First-principles data

Within HSE06, FrAu2CuTe2 (C2/m) is found to have a calculated VBM–CBM gap of 1.6 eV.
α-scandium was studied in HISS, where its calculated VBM–CBM gap equals 0.0 eV. Experimentally, it has a band gap of 0 eV (a metal, no gap).
Li2Mg2InGaO6 (C2) was studied in r2SCAN, where its cell volume per atom equals 10 Å³ per atom.
Within SevenNet-0 (machine-learned potential), RbCo2P2 (I4/mmm) (in the unit cell of CsCo2P2) is found to have a lowest q = 0 optical phonon frequency ν_opt (minus sign if imaginary) of 50.05 1/cm.
Within AFQMC, silver aluminum sulfide (P-4m2) is found to have a cohesive energy of 4.018 eV atom⁻¹.
Within PBEsol, ScGe2 (Cmcm) (remark: without LO-TO splitting) is found to have a highest Γ-point phonon frequency of 278 1/cm.
Pb2HfZrO6 (P1) was studied in SevenNet-0 (machine-learned potential), where its Voigt–Reuss–Hill shear modulus equals 53.42 GPa, its polycrystalline Young's modulus (Hill) equals 136.2 GPa, its highest zone-center phonon frequency of the computed cell equals 748.7 1/cm, its ν (Hill average) equals 0.274, its longitudinal acoustic velocity (polycrystalline average) equals 4.430 km/s and its transverse wave speed cT in a polycrystalline solid equals 2.470 km/s.
CaCu4Bi2 (R-3m) was studied in HSE06, where its electronic density of states near the Fermi level (within about 0.2 eV) equals 0.169 states/eV per atom.
Within HSE06, Hf2ZrVN4 (P4mm) (remark: not the ground state) is found to have a calculated VBM–CBM gap of 0.0 eV.
Within HSE06, Na4KI5 (Immm) is found to have a cell volume per atom of 36 Å³ per atom.
Within HSE06, Ba2SrIn4O9 (R32) is found to have a calculated VBM–CBM gap of 3.1 eV.
Within HSE06, TiOs2Sn (Fm-3m) is found to have a cell volume per atom of 15 Å³ per atom.
BaMgAgBi (F-43m) was studied in PBEsol, where its formation energy from the elements equals -0.3 eV atom⁻¹.
Sr2SbBr (R-3m) was studied in PBEsol (remark: doubtful), where its total (electronic + ionic) dielectric constant equals 15.
Cd4ZnTe5 (R3m) was studied in AM05, where its harmonic average of the effective mass of holes over crystal directions equals 0.170 m_0.
IrGe (Pnma) was studied in r2SCAN, where its cell volume per atom equals 16 Å³ per atom. In experiments on it, the volume is 15.37 Å³/atom (diffraction).
Within PBEsol, Ba2SrAg (P4/mmm) is found to have an electronic density of states near the Fermi level (within about 0.2 eV) of 0.989 states/eV per atom, an average vF of 2.879 10⁵ m/s, a Voigt–Reuss–Hill shear modulus of 9.50 GPa, a polycrystalline Young's modulus (Hill) of 23.86 GPa, a C11 of 34.26 GPa and a C12 of 6.78 GPa.
Li2InAlSe4 (I-4) was studied in HSE06, where its conduction-band effective mass equals 0.28 m_0.
Sc2RuAl (Fm-3m) (on the lattice of Sc2RuCo) was studied in HSE06, where its electronic density of states near the Fermi level (within about 0.2 eV) equals 0.423 states/eV per atom and its average vF equals 5.383 10⁵ m/s.
Within HSE06, MoMnFeAl (P4mm) (+2.4% biaxial strain in the (100) plane) is found to have a cell volume per atom of 13 Å³ per atom.
Cs2SrMg2S4 (C2/m) ((001)-plane biaxial strain: +1.6%, cell clamped out of plane) was studied in DD-PBE0, where its calculated VBM–CBM gap equals 4.5 eV.
PtTe (Cmcm) was studied in r2SCAN, where its electronic density of states near the Fermi level (within about 0.2 eV) equals 0.386 states/eV per atom, its average vF equals 8.549 10⁵ m/s, its orientationally averaged unscreened plasma frequency equals 6.212 eV and its direction-averaged ρλ equals 12.52 10⁻¹⁶ Ω m².
CaAuCuGe2 (I-4m2) was studied in PBEsol, where its C33 equals 153.9 GPa, its orientationally averaged unscreened plasma frequency equals 5.729 eV, its intraband plasma energy for polarisation parallel to the basal plane equals 5.178 eV, its free-carrier plasma energy in the c direction equals 6.697 eV, its direction-averaged ρλ equals 13.30 10⁻¹⁶ Ω m² and its resistivity–mean free path product in the basal plane equals 15.89 10⁻¹⁶ Ω m².
Within PBEsol, CaCd2ZnSe4 (R3m) (at 1 GPa) is found to have a calculated Eg (direct) of 0.794 eV.